{"formula": "AlW3Mo4", "sg": "P2", "case": "+1.2% shear strain between [010] and [100]", "xc": "r2SCAN", "mean density of states in a window of roughly ±0.2 eV centred on EF [states/eV per atom]": 0.512, "strain-induced change in total energy [meV/atom]": 0.787, "shear stress [GPa]": 1.343}
{"formula": "Ti4NbN5", "sg": "R-3m", "xc": "PET-OMAD-S (machine-learned potential)", "arithmetic mean of the Voigt and Reuss shear moduli [GPa]": 155.7, "Young's modulus (Voigt–Reuss–Hill average) [GPa]": 393.9, "elastic modulus C11 [GPa]": 475.3, "elastic modulus C12 [GPa]": 155.9, "elastic modulus C13 [GPa]": 206.3, "elastic modulus C33 [GPa]": 428.6}
{"formula": "Ca3ScCrO6", "sg": "R-3c", "xc": "PBE+U", "ΔHf [eV/atom]": -3.25}
{"formula": "AgCo3", "sg": "Pm-3m", "case": "constrained to the RhCo3 lattice", "xc": "PBE", "magnetization M [μ_B/atom]": 1.28}
{"formula": "Ta", "sg": "Im-3m", "case": "+1.6% [110] uniaxial strain", "xc": "BLYP", "mean atomic volume [Å³/atom]": 18.9, "expt.": "unstrained Ta (Im-3m): volume = 18.01 Å³/atom (diffraction)"}
{"formula": "ZnCr2O4", "sg": "I4_1/amd", "xc": "LDA", "remark": "doubtful: it includes the strain energy of another functional's geometry", "ΔHf [eV/atom]": -2.16, "expt.": "ZnCr2O4 (Fd-3m): formation enthalpy = -1554 kJ/mol (298 K)"}
{"formula": "Li2AgAl", "sg": "Fm-3m", "xc": "PBE", "frequency of the lowest Γ-point optical mode (negative values denote imaginary frequencies) [cm^-1]": 127.4}
{"formula": "Ga2PCl", "sg": "P-6m2", "xc": "rev-vdW-DF2", "ΔHf [eV/atom]": -0.32}